Computed values

DD-r2SCANH predicts that Ba3O6W (Fm-3m, #225) (pressurized to 5 GPa) has a calculated direct band gap of 4.977 eV. PET-OMat-S (machine-learned potential) predicts that BCU (Cmcm, #63) ((001)-plane biaxial strain: +1.6%) has a ΔE vs. the undeformed cell of 7.446 meV/atom and a ⟨σ∥⟩ (tension positive) of 6.117 GPa. rVV10 gives C5RuSe5 (C2/c, #15) (pressurized to 4 GPa) a calculated E_gap of 0.71 eV. PET-OMat-S (machine-learned potential) predicts that SrCaCo4As4 (I422) (remark: doubtful: it relaxed to a cell whose proportions differ from the given one's by over 8%) has a lowest zone-center optical phonon frequency (negative if imaginary) of -127.2 cm^-1. DFT-r2SCAN predicts that CN2Pb (P6_3/mmc, #194) has a calculated E_gap of 0.80 eV. DFT-r2SCAN gives Au7Ni3 (C2/m, #12) (remark: doubtful) an average nearest-neighbor distance of 2.692 Å, a unit cell dimension b of 4.048 Å, a cell length c of 5.564 Å and a β angle of the conventional unit cell of 104.5 degrees. DFT-r2SCAN predicts that Au2BaCl2S2Sr (P4mm, #99) has a me* of 0.30 mₑ. PBEsol+DMFT predicts that Cu7Ti (P-6m2, #187) has a calculated E_gap of 0.00 eV. HSE12 predicts that AlNbO6Sr2 (P4/mmm, #123) (+2% strain along the [001] axis, no transverse cell relaxation) has a calculated direct band gap of 3.017 eV. GAM predicts that Pb4Sc5 (C2/m, #12) has a ΔEf of -0.15 eV per atom. rVV10 gives Fe7Pd (Pmmm, #47) (remark: without LO-TO splitting) a highest phonon wavenumber at q = 0 (without LO–TO splitting) of 295 cm^-1. DFT-r2SCAN gives Mo5CrN6 (C2/m) (on the lattice of Hf5CrN6) (remark: doubtful) a magnetic moment per atom of 0.14 μ_B/atom. rev-vdW-DF2 predicts that Cd2SeSn2Te3 (P3m1, #156) has a crystal density of 5.109 g/cc, an average nearest-neighbor distance of 2.830 Å, a unit cell dimension a of 4.418 Å, a cell length c of 17.77 Å and an average of the 3 shortest interatomic distances from the Cd site of 2.660 Å. DFT-HSE06 gives Eu3HgSTe3 (R3m, #160) ((11-20)-plane biaxial strain: +2%) a highest spin moment of any atom of 6.964 μ_B. DFT-HSE06 gives BeHg2SeTe2 (P3m1, #156) a calculated direct band gap of 0.464 eV. DFT-PBEsol predicts that GaHgVZn (Pmma, #51) has a density of electronic states g(E) within roughly 0.4 eV on either side of the Fermi level of 0.613 states/eV per atom and an energy relative to the Pmmm ordering of 8.385 meV/atom. PBEsol+SOC gives C6H23N3NiO7Te (P-1) a highest spin moment of any atom of 1.508 μ_B and a maximum absolute site-resolved orbital moment m_orb of 0.133 μ_B. SevenNet-0 (machine-learned potential) gives Ca2Co3Zn (R-3m, #166) a bulk elastic modulus of 73 GPa. EAM (force field) gives Au3Co2Fe2Pd5 (Cm, #8) a bulk elastic modulus of 185 GPa. PET-MAD-S 1.6 (machine-learned potential) predicts that ScCu5Sb (P4/mmm) (remark: without LO-TO splitting) has a highest phonon wavenumber at q = 0 (without LO–TO splitting) of 270 cm^-1. PET-OMat-S (machine-learned potential) predicts that Ca2Fe3O8Y (P4/mmm, #123) has a lowest zone-center optical phonon frequency (negative if imaginary) of 21.47 cm^-1. DFT-r2SCAN gives CoF7InSr (C2/c, #15) a magnetic moment per atom of 0.00 μ_B/atom. DFT-HSE06 gives KLaO2 (P6_3/mmc, #194) (pressurized to 10 GPa) an average volume per atom of 16.7 A^3/atom. In the lab, KLaO2 (R-3m) at ambient pressure shows a volume of 18.49 Å³/atom (diffraction). DFT-r2SCAN gives Pt4Zn3Al (I4/mmm) a bulk elastic modulus of 200 GPa.